First-principles data

Crystal, Symmetry, System, Theory, Remark, Result, measured
monoclinic Hf₃CN₂, "P2/m, no. 10", -, r²SCAN, -, shortest distance from Hf to its first shell of neighbours 2.244 Å; longest distance from Hf to its first shell of neighbours 2.299 Å, -
orthorhombic titanium monoboride, "Pnma, no. 62", under biaxial strain of +1.6% in the (001) plane, GGA-PBEsol, -, longest distance from Ti to its first shell of neighbours 2.515 Å; strain normal to the (001) plane -0.610 %, -
hexagonal Lu₂InGaO₆, "P6̄m2, no. 187", -, GGA-PBEsol, -, elastic constant C33 233.1 GPa; elastic constant C44 81.59 GPa, -
4H-silicon carbide, -, 3 GPa, GGA-PBE, -, static permittivity 10.5, "SiC (4H, P63mc) at ambient pressure: static permittivity = 9.66 (300 K)"
ScSn2TaO6, Pmm2, -, GGA-PBE, doubtful, hole mass (harmonic mean over directions) 0.514 m_e, -
trigonal W₂Mo₂S₅Se₃, "P3m1, no. 156", under biaxial strain of -1.5% in the (0001) plane, GFN1-xTB (tight binding), doubtful: it relaxed to a cell whose proportions differ from the given one's by over 8%, volume 17.5 Å³/atom, -
filled skutterudite CeRu₄P₁₂, -, -, DFT-LDA, -, lowest optical phonon at the zone centre (negative if imaginary) 86.89 cm⁻¹, -
tetragonal SrSbSe₂F, "P4/nmm, no. 129", under biaxial strain of -1.2% in the (001) plane, PBE+D3(BJ), -, lattice constant a 4.027 Å; lattice constant c 14.42 Å; density 5.487 g/cm³; mean distance to the nearest neighbour 2.589 Å; shortest distance from Sb to its first shell of neighbours 2.550 Å; longest distance from Sb to its first shell of neighbours 2.550 Å, "unstrained SrSbSe2F (P4/nmm): a = 4.193, c = 14.214 Å (powder diffraction)"
monoclinic InGa₂AlO₆, "Cm, no. 8", under uniaxial strain of +3% in the [010] direction, HSE06@PBE, -, theoretical band gap 3.92 eV, -
orthorhombic calcium titanate, "Amm2, no. 38", -, GGA-PBE, without LO-TO splitting, top optical phonon 623 cm-1, -
rhombohedral Ti₅V₂C₂N₅, "R3m, no. 160", under biaxial strain of +1.5% in the (0001) plane, GGA-PBE, -, "density of states within about 0.4 eV of the Fermi level 0.471 states/eV per atom; energy relative to the unstrained cell 7.013 meV/atom; mean in-plane stress, positive in tension 7.964 GPa", -
monoclinic Ga₇AlP₆Sb₂, "Pm, no. 6", -, MS2, doubtful: it includes the strain energy of another functional's geometry, energy of formation -0.31 eV/atom, -
hexagonal ScIn₃C₃, "P6₃/mmc, no. 194", -, PET-OMat-S (machine-learned potential), -, shear modulus (Hill average) 62.03 GPa; Young's modulus (Hill average) 155.8 GPa; elastic constant C11 225.4 GPa; elastic constant C12 98.89 GPa; elastic constant C13 46.97 GPa; elastic constant C33 155.0 GPa, -
cubic germanium, "Ia3̄, no. 206", 4 GPa, GGA-PBE, -, density of states within about 0.2 eV of the Fermi level 0.194 states/eV per atom, -
monoclinic V₄GeSi₇, "C2, no. 5", -, revTPSS, -, density of states within about 0.4 eV of the Fermi level 0.491 states/eV per atom, -
rhombohedral MgS₂, "R3̄m, no. 166", shear strain of +3% between the [0001] and [11̄00] directions, GGA-PBE, -, energy relative to the unstrained cell 1.422 meV/atom; shear stress 0.706 GPa, -
BaAg2Ga, R-3m, -, GGA-PBEsol, -, density of states within about 0.2 eV of the Fermi level 0.555 states/eV per atom; mean Fermi velocity 5.630 10⁵ m/s, -
MoSeTe, -, sheet, GGA-PBEsol, -, lattice constant a 3.380 Å; mean distance to the nearest neighbour 2.586 Å; height between the outermost atoms 3.474 Å; shortest distance from Te to its first shell of neighbours 2.697 Å; longest distance from Te to its first shell of neighbours 2.697 Å, -
SmB3O6, C2/c, -, GGA-PBEsol, -, volume 10.2 Å³/atom, volume = 10.00 Å³/atom (diffraction)
hexagonal Y₂MnCoO₆, "P6̄m2, no. 187", -, HSE, not the ground state, largest spin moment on one atom 3.235 μB, -
orthorhombic La₃TaO₇, "Cmmm, no. 65", under biaxial strain of -1% in the (001) plane, GGA-PBE, -, "hole mass (harmonic mean over directions) 2.101 m_e; energy relative to the unstrained cell 2.296 meV/atom; mean in-plane stress, positive in tension -2.154 GPa", -
tetragonal Sn₂InTaO₆, "P4/mmm, no. 123", -, GGA-PBE, -, volume 14.1 Å³/atom, -
cubic FePb₂TaO₆, "Fm3̄m, no. 225", -, GGA-PBE, -, volume 13.2 Å³/atom, -
tetragonal YSc₂InN₄, "P4mm, no. 99", under biaxial strain of -0.75% in the (001) plane, GGA-PBEsol, -, "energy relative to the unstrained cell 1.540 meV/atom; mean in-plane stress, positive in tension -2.596 GPa", -